Computed values

* monoclinic ordered PbSe0.8Te0.2 (C2/m): DFT (PBEsol) lattice constant a 7.549 Å, lattice constant b 4.358 Å, lattice constant c 17.96 Å
* tetragonal Ba2LaCu2TaO8 (P4/mmm): DFT (PBEsol) lattice constant a 3.956 Å, lattice constant c 11.90 Å; vs measured: a = 3.967, c = 12.052 Å (diffraction)